Compound; Space group; Case; Theory; Remark; Result; observed
orthorhombic Zr3Co; No. 63; -; OFR2; -; electronic DOS in a window of about ±0.4 eV centered on the Fermi energy 1.202 states/eV per atom; -
Pb4SSe3; P21/m; (001) surface, 12.1 Å film; WC; doubtful: it includes the strain energy of another functional's geometry; surface energy per unit area 0.28 J/m2; -
tetragonal Ag2PdCd; No. 123; -; DFT-PBEsol; -; electronic DOS in a window of about ±0.4 eV centered on the Fermi energy 0.260 states/eV per atom; -
ZrTiTa2Si8; Amm2; neutral Zr-on-Ta antisite, 36-atom cell; DFT-r2SCAN; -; "mean outward displacement of first-shell atoms from the defect site 0.029 angstrom; largest displacement of a host atom 0.049 angstrom"; -
trigonal KAsSeO6; No. 149; -; DFT-PBEsol; -; "lowest Γ-point phonon frequency excluding acoustic modes (imaginary reported as negative) 105.7 cm⁻¹; mean electronic dielectric constant ε∞ 3.274; directionally averaged long-wavelength refractive index 1.809; extraordinary minus ordinary refractive index -0.345"; -
monoclinic Y4GeBi2Te; No. 10; neutral Bi-on-Te antisite, 32-atom simulation cell; DFT-HSE06; -; electronic DOS in a window of about ±0.4 eV centered on the Fermi energy 0.160 states/eV per atom; -
monoclinic Fr4IrO4; No. 12; neutral vacant Fr site (4-fold site), 36-atom simulation cell; DFT-HSE06; not the ground state; "computed width of the largest electronic gap close to EF 1.021 eV; total spin moment ms of the cell 11 Bohr magnetons; highest spin magnetic moment among all atomic sites 1.714 Bohr magnetons"; -
K7NbAs4; Pmn21; Sr substituting for K (3-fold site), 1 in 14; DFT-HSE06; -; "computed width of the largest electronic gap close to EF 0.952 eV; computed electronic gap between occupied and empty levels 0.512 eV; total spin moment ms of the cell 1 Bohr magnetons; highest spin magnetic moment among all atomic sites 0.167 Bohr magnetons"; undoped K7NbAs4 (Pmn21): band gap = 1.8 eV
AuGa2; I4/mmm; Cd substituting for Ga, under -1% of biaxial strain in the (001) plane, 1 in 16; PET-OMAD-S (machine-learned potential); -; substitution energy 0.20 eV; -
monoclinic Hf2MoTi2S5Se5; No. 8; -; r2SCAN+rVV10; -; net magnetization 0.12 μB per atom; -
cubic TiIrCoSi; No. 216; (110) surface plane, 8.3 Å thick; DFT-PBEsol; not the ground state; "electronic DOS in a window of about ±0.2 eV centered on the Fermi energy 0.594 states/eV per atom; spin polarisation near the Fermi level 0.62 %; highest spin magnetic moment among all atomic sites 0.698 Bohr magnetons"; -
La2IrGe; -; (100) film, about 11 Å thick (on the ordered crystal's own axes), with Sc for the outermost La; DFT-HSE06; -; electronic DOS in a window of about ±0.2 eV centered on the Fermi energy 0.750 states/eV per atom; -